[HSE06 hybrid DFT] PbTiO₂S in #25, pressure: 9 GPa: calculated band gap = 0.8 eV
[LDA+U] cubic perovskite RbZnF3 in Pm-3m: lowest optical phonon at the zone centre (negative if imaginary) = 135.6 cm⁻¹, mean electronic relative permittivity = 2.541, long-wavelength refractive index (mean over directions) = 1.594, birefringence (extraordinary less ordinary index) = 0.000; vs lab value: refractive index 1.508 (powder, at 589 nm, grain immersion)
[r2SCAN meta-GGA] SnPbSSe in #160 (remark: without LO-TO splitting): top optical phonon = 189 cm-1
[GGA-PBEsol] RbSr₂AsI₂ in #187: hole mass (harmonic mean over directions) = 0.753 m_e, shear modulus (Hill average) = 13.13 GPa, Young's modulus (Hill average) = 33.18 GPa, elastic constant C11 = 39.44 GPa, elastic constant C12 = 18.21 GPa
[GGA-PBEsol] HfGeSi₂O₈ in #119, ε_biax = -1% in the (001) plane: strain normal to the (001) plane = 0.753 %
[GGA-PBEsol] rock-salt FeO, ε_biax = +2.4% in the (111) plane: calculated band gap = 0.0 eV
[GGA-PBE] Pt₂Ni₂GeSi₃ in #99: density of states within about 0.2 eV of the Fermi level = 0.276 states/eV per atom
[PBEsol+U] cubic perovskite CaMoO3 in Pm-3m (remark: without LO-TO splitting): top optical phonon = 702 cm-1
[MACE-MPA-0 (machine-learned potential)] Mg₂GeSnO₆ in #9, +1.5% equibiaxial strain in (100), other strain components zero: energy relative to the unstrained cell = 3.295 meV/atom, mean in-plane stress, positive in tension = 2.551 GPa
[LDA (VWN)] diamond (C), ε_biax = -1% in the (001) plane: mean electron mass = 0.40 m_e; vs lab value: unstrained C (diamond, Fd-3m): electron mass 0.386 m_e (single crystal, conductivity, time-resolved cyclotron resonance)
[r²SCAN0] CuAu-I ordered Ga₀.₅In₀.₅As in #115, pressure: 1.5 GPa: calculated smallest direct gap = 1.705 eV; vs lab value: Ga0.5In0.5As (alloy, F-43m): band gap 0.72 eV (polycrystal, 300 K, direct, n = 5e16 to 2.5e18 cm-3, photoconductivity)
[LDA (VWN)] gamma-CuI in #216: calculated band gap = 1.1 eV; vs lab value: band gap 3.06 eV (sphalerite, 298 K)
[DFT-LDA] WSiGeO₆ in #3: energy of formation = -2.2 eV/atom
[GGA-PBEsol] alpha-Cs3Sb2Cl9 in P321: hole mass (harmonic mean over directions) = 0.905 m_e
[r2SCAN meta-GGA] GaTaGe₂ in #186: volume = 19 Å³/atom
[GGA-PBE] Zn2SSe in P3m1: mean electron mass = 0.13 m_e
[PET-MAD-S 1.6 (machine-learned potential)] SnSi2O6 in C222: volume = 16 Å³/atom
[GGA-PBE] In₃Al₂GaSe₆, 2D form, uniaxial strain εxx = +2.25%, x ∥ shortest lattice vector: energy relative to the unstrained cell = 2.707 meV/atom, uniaxial stress, positive in tension = 1.170 N/m
[GGA-PBE] ordered W₀.₅Mo₀.₅Te₂, 2D form: mean electron mass = 0.42 m_e
[r2SCAN meta-GGA] SnGeSe4 in I-4: lattice constant a = 6.044 Å, lattice constant c = 9.958 Å, density = 4.631 g/cm³, mean distance to the nearest neighbour = 2.397 Å
[PBE+D3(BJ)] ordered WS₁.₅Se₀.₅ in #8, ε_biax = -1% in the (100) plane: volume = 18 Å³/atom
[RPBE] half-Heusler HfNiSi: lowest optical phonon at the zone centre (negative if imaginary) = 231.1 cm⁻¹
[GGA-PBE] ordered GaP₀.₂As₀.₈ in #160, ε_biax = +1% in the (0001) plane: energy relative to the unstrained cell = 1.913 meV/atom, mean in-plane stress, positive in tension = 1.442 GPa
[GGA-PBEsol] CrMoN2 in P-3m1, -1% biaxial strain in the (0001) plane: density of states within about 0.2 eV of the Fermi level = 0.635 states/eV per atom, mean Fermi velocity = 4.656 10⁵ m/s, energy relative to the unstrained cell = 4.125 meV/atom, mean in-plane stress, positive in tension = -7.553 GPa